First-principles data

## InSn(110) surface (I4_1/amd, tetragonal), 8.6 Å film
GGA-PBEsol results
work function φ: 3.9 eV

## Y3SnTe2 (C2/c, monoclinic), I_Te center (site 2 of 2), 1 in 12
HSE06 hybrid DFT results
substitution energy E_sub: 1.4 eV

## ordered Rb2Se0.5Te0.5 (R-3m, rhombohedral)
DD-RSH-CAM results
calculated VBM–CBM gap: 3.6 eV

## NbCoGe (F-43m)
r2SCAN meta-GGA results
K0: 197 GPa

## θ-Al2Cu (I4/mcm), (101) surface, 7.5 Å film
GGA-PBEsol results
work function φ: 4.5 eV

## Ca4Al3Si (Pmm2, orthorhombic), neutral Al_Si center, 32-atom cell
HSE06 hybrid DFT results
electronic density of states near the Fermi level (within about 0.4 eV): 0.471 states/eV per atom

## Cs4PbGe3Sb4 (Cm, monoclinic)
HSE06 hybrid DFT results
ρ: 5.233 g/cm3
mean nearest-neighbour (NN) spacing: 3.110 Å
cell length a: 29.13 Å
lattice parameter b: 4.339 Å
c: 7.502 Å
∠(a, c) of the conventional cell: 104.9 degrees

## ordered InCl0.25I0.75 (Cmmm, orthorhombic), Pd_In center (next to 1 Cl and 5 I), 1 in 16
HSE06 hybrid DFT results
net spin magnetisation per cell: 1 μB
largest local spin magnetic moment μ_spin: 0.658 μB

## Cd3STe2 (P3m1, trigonal)
r2SCAN meta-GGA results
cell length a: 4.476 Å
c: 10.99 Å

## HfSHBr (R3m, rhombohedral)
HSE06+D3 results
cell length a: 3.496 Å
c: 20.07 Å
ρ: 6.835 g/cm3
mean nearest-neighbour (NN) spacing: 2.320 Å
average distance from S to its 6 nearest neighbors: 2.582 Å

## BaFeTeO6(11-20) surface (P312, trigonal), 5.1 Å film
r2SCAN meta-GGA results
mean nearest-neighbour (NN) spacing: 1.901 Å
film thickness (nucleus to nucleus): 4.528 Å
shortest interatomic distance: 1.649 Å

## BaMgAu2 (R-3m, rhombohedral)
r2SCAN meta-GGA results
ΔEf: -0.7 eV/atom

## IrRhCoAl3(110) surface (P4mm, tetragonal), 4.2 Å film
HSEsol results
remark: doubtful: it includes the strain energy of another functional's geometry
E_surf: 2.3 J m⁻²

## CaPd2SiP (I4mm, tetragonal), neutral Va_Si center, 25-atom cell
TM results
electronic density of states near the Fermi level (within about 0.4 eV): 0.441 states/eV per atom

## Ga4AlN4P (Imm2), neutral N-on-P antisite, 50-atom cell, from the pure elements
r2SCAN meta-GGA results
defect formation enthalpy ΔHf: -1.9 eV

## SnGe3Te4 (Amm2)
mBEEF results
remark: doubtful: it includes the strain energy of another functional's geometry
ΔEf: 0.0 eV/atom

## Zr3Ti2Zn (P4/mmm, tetragonal)
PET-MAD-S 1.6 (machine-learned potential) results
frequency of the lowest Γ-point optical mode (negative values denote imaginary frequencies): 85.34 cm^-1

## V3RhAu (I4mm, tetragonal), Co_Rh center, 1 in 5
MACE-MPA-0 (machine-learned potential) results
substitution energy E_sub: 0.6 eV

## ordered HfS1.5Te0.5 (Pm, monoclinic), two-dimensional (2D) nanosheet, 2 layers
HISS+SOC results
calculated Eg^dir: 0.814 eV

## ordered In0.6Ga0.4P0.8Sb0.2 (Cm, monoclinic)
HISS results
me*: 0.10 m₀

## In4AlAsSb4 (Imm2)
HISS results
calculated Eg^dir: 0.825 eV

## Li3VOF5 (P1, triclinic), Sc_V center, 1 in 4
r2SCAN meta-GGA results
net spin magnetisation per cell: 2 μB
largest local spin magnetic moment μ_spin: 0.610 μB

## Ti3NbRu4 (P4/mmm)
r2SCAN meta-GGA results
ΔEf: -0.7 eV/atom

## cobalt trichloride (C2/m, monoclinic), two-dimensional (2D) nanosheet, 2 layers
HISS results
E_vac − E_CBM: 4.8 eV

## FeSi-type RuSi (P213)
DFT-LDA results
calculated largest spacing between adjacent energy levels near the Fermi level: 0.222 eV
calculated ε(lowest unoccupied) − ε(highest occupied): 0.222 eV
expt.: band gap = 0.26 eV (electrical transport)

## ZnAlPS (R3m), (11-20) surface, 13.4 Å film
GGA-PBEsol results
VBM depth below vacuum: 5.8 eV

## ordered Cd0.5Mg0.125Zn0.375S0.25Te0.75 (Cm, monoclinic)
PET-OMat-S (machine-learned potential) results
ΔEf: -0.5 eV/atom

## W2MoS5Te (P3m1, trigonal), neutral Va_S center (site 3 of 5), 36-atom cell, from the pure elements
HSE06+D3(BJ) results
remark: doubtful: it includes the strain energy of another functional's geometry
defect formation enthalpy ΔHf: 4.3 eV

## In8Te3Se3S2 (Pm), neutral In-on-Te antisite (site 2 of 3), 32-atom cell
r2SCAN+D3(BJ) results
mean outward relaxation of the nearest neighbours around the defect: -0.153 Å
maximum displacement of a host atom from its unrelaxed position: 0.335 Å

## Zr3WN6 (Cmc2_1, orthorhombic), neutral W_i center, 40-atom cell
HSE06 hybrid DFT results
calculated largest spacing between adjacent energy levels near the Fermi level: 0.523 eV
calculated ε(lowest unoccupied) − ε(highest occupied): 0.118 eV

## Cu4La3SbO4S2Se2 (I4mm, tetragonal)
B3PW91 results
remark: doubtful: it includes the strain energy of another functional's geometry
Cu2Sb2O2SSe–Cu2La2O2SSe mixing energy (P4mm endmembers as reference): -28.97 meV per atom

## HfSeH2 (R-3m, rhombohedral), two-dimensional (2D) nanosheet, 1 layer
TASK results
E_vac − E_CBM: 4.3 eV